First-principles data

Pd(IO3)2 (space group Pbca) | AM05 | lattice constant a 6.394 Å | lattice constant b 6.452 Å | lattice constant c 14.321 Å; vs experiment: a = 5.839, b = 6.037, c = 15.071 Å (293 K, diffraction, on the paper's own axes)
iron aluminum silicide (Fe3Al2Si4) (space group Cmcm) | optB86b-vdW | net moment 0.00 μB/atom
rhombohedral B4C (space group R-3m) | PBE+D3 (remark: of the electrons alone, at long wavelengths) | refractive index 2.88 | birefringence 0.292; vs experiment: refractive index = 3.231 (trigonal, at 589 nm)
Cs3Bi2I6Cl3 (space group P-3m1) | rev-vdW-DF2 | computed band gap 1.88 eV; vs experiment: band gap = 2.07 eV
NdB6 (space group Pm-3m) | r²SCAN | bulk modulus 182 GPa; vs experiment: bulk modulus = 205 GPa (200 K, from elastic constants)
alpha-Mg2SiO4 | r²SCAN0 | computed band gap 8.07 eV; vs experiment: band gap = 8.7 eV (forsterite, 300 K, normal-incidence specular reflectance)
BaAg2SnS4 (space group I222) | HSE06, corrected for spin-orbit coupling | computed least direct gap 2.10 eV
europium fluoride (EuF2) (space group Fm-3m) | HSE | TO phonon at Γ 177 cm⁻¹; vs experiment: zone-centre TO phonon = 194 cm⁻¹ (fluorite, 298 K)
hexagonal Ni2P | HSE | lattice constant a 5.808 Å | lattice constant c 3.306 Å; vs experiment: a = 5.85, c = 3.37 Å (Fe2P type)
paraguanajuatite (Bi2Se3) | r²SCAN+D3 | longitudinal speed of sound 2.82 km/s | transverse speed of sound 1.64 km/s | Debye temperature 170 K; vs experiment: Debye temperature = 182 K (calorimetric, low-temperature specific heat)
tetragonal zircon BiVO4 | SCAN | lattice constant a 7.297 Å | lattice constant c 6.434 Å; vs experiment: a = 7.303 Å (dreyerite, zircon type, single crystal, X-ray diffraction)
alpha-Mg3Bi2 | r²SCAN | energy of formation -0.32 eV/atom; vs experiment: formation enthalpy = -150 kJ/mol (298 K, thermochemical tables)
H4B2O4 (space group P2_1/c) | r²SCAN+D3 | energy of formation -1.43 eV/atom; vs experiment: H4B2O4 (phase not stated): formation enthalpy = -1410 kJ/mol (single crystal, 298.15 K, solution reaction calorimetry)
cubic Laves phase YAl2 | r²SCAN | lattice constant a 7.855 Å; vs experiment: a = 7.863 Å (powder XRD)
rhombohedral CsGeBr3, structure relaxed with r2SCAN+rVV10 | G0W0 from PBE | computed least direct gap 2.00 eV
xenotime YPO4, geometry optimized with r2SCAN | DD-RSH-CAM with spin-orbit coupling | computed band gap 10.04 eV; vs experiment: band gap = 8.1 eV
Cs3Sb2Br9 (space group P-3m1), structure relaxed with r2SCAN+rVV10 | evGW0 | computed least direct gap 3.33 eV; vs experiment: optical gap = 2.66 eV (powder, exciton absorption peak)
barium tin sulfide (BaSnS2) (space group P2_1/c) | HSE | lattice constant a 6.129 Å | lattice constant b 12.356 Å | lattice constant c 6.293 Å | cell angle β 95.64 degrees; vs experiment: a = 6.092, b = 12.162, c = 6.246 Å (monoclinic, P21/c setting, powder XRD, on the paper's own axes)
Bi7O5F11 (space group C2) | SCAN | lattice constant a 13.474 Å | lattice constant b 5.531 Å | lattice constant c 9.168 Å | cell angle β 95.82 degrees; vs experiment: a = 13.524, b = 5.529, c = 9.189 Å (293 K, powder X-ray diffraction, on the paper's own axes)
witherite (BaCO3) | LDA | computed least direct gap 4.27 eV
hexagonal Laves phase ZrAl2 | r²SCANh | volume 17.5 Å³/atom
NaSmP2S6 (space group P2_1/c) | SCAN | energy of formation -1.10 eV/atom
chromium fluoride (CrF2) (space group P2_1/c) | r²SCAN0 | energy of formation -3.08 eV/atom; vs experiment: formation enthalpy = -778 kJ/mol, or -2.688 eV/atom (298 K)
barium gallium selenide (BaGa4Se7) (space group Pc) | BEEF-vdW | volume 28.4 Å³/atom; vs experiment: volume = 26.01 Å³/atom (93 K, diffraction)
europium vanadium oxide (EuVO4) (space group I4_1/amd) | r²SCAN | volume 14.1 Å³/atom
chalcopyrite AgGaSe2 (space group I-42d) | revPBE | lattice constant a 6.118 Å | lattice constant c 11.346 Å; vs experiment: a = 5.96 Å
K2Mn(SO4)2·2H2O (space group P-1), structure from r2SCAN with a Hubbard U correction | PBE0 | computed least direct gap 6.85 eV
cotunnite-type CaH2 (space group Pnma) | PET-OMat (a learned potential that was trained on PBE), at its own relaxed structure and not DFT's | volume 11.9 Å³/atom; vs experiment: volume = 11.98 Å³/atom (diffraction)
wittichenite (BiCu3S3), geometry optimized with r2SCAN | PBE0 | computed least direct gap 2.54 eV; vs experiment: BiCu3S3 (P212121): smallest direct gap = 1.18 eV (film, 80 K, optical absorption onset)
AlSb (space group F-43m), on the r2SCAN+rVV10 structure | DD-RSH-CAM with spin-orbit coupling | computed least direct gap 2.22 eV; vs experiment: smallest direct gap = 2.2 eV
cubic KTaO3 | vdW-DF2 | energy of formation -3.03 eV/atom; vs experiment: formation enthalpy = -1408 kJ/mol (perovskite, powder, calorimetry)
K2Cd(CN)4 (space group Fd-3m) | AM05 | bulk modulus 14 GPa